Computed values

compound; space group; case; method; remark; result; expt.
lanthanum aluminum germanide; #191; -; MACE-MPA-0 (machine-learned potential); -; volume 24.6 Å³/atom; LaAlGe (I41md): volume = 23.23 Å³/atom (diffraction)
Ba2CuAgCd2S5; #8; +1.5% biaxial strain in the (001) plane; r2SCANh+SOC; -; "calculated smallest direct gap 1.924 eV; energy relative to the unstrained cell 3.129 meV/atom; mean in-plane stress, positive in tension 1.374 GPa"; -
RuAl3; #15; -; PBEsol+DMFT; -; calculated band gap 0.00 eV; -
CrNi2Ag; #123; -; HSE06; -; calculated band gap 0.00 eV; -
Sr4Al6O12Te; #217; -; LAK; doubtful: it includes the strain energy of another functional's geometry; formation energy -3.29 eV/atom; -
ScHfMo4; #216; at 10 GPa; HSE06; -; density of states within about 0.2 eV of the Fermi level 0.561 states/eV per atom; -
HfMoS2Te2; P-6m2; -; r2SCAN+rVV10; without LO-TO splitting; highest zone-center phonon frequency 377 cm-1; -
K3NbO4; I4/mmm; -; TASK; -; calculated smallest direct gap 1.419 eV; -
SrMgZnGa2; #119; at 2 GPa; r2SCAN; -; volume 21.1 Å³/atom; -
aluminum monosulfide; #194; at 3 GPa; PET-OMAD-S+D3(BJ) (machine-learned potential); without LO-TO splitting; highest zone-center phonon frequency 527 cm-1; -
LaCdSi; I41md; on the lattice of LaAgSi; r2SCAN; -; density of states within about 0.2 eV of the Fermi level 0.562 states/eV per atom; -
La2YSn; P4/mmm; -; r2SCAN; -; formation energy -0.52 eV/atom; -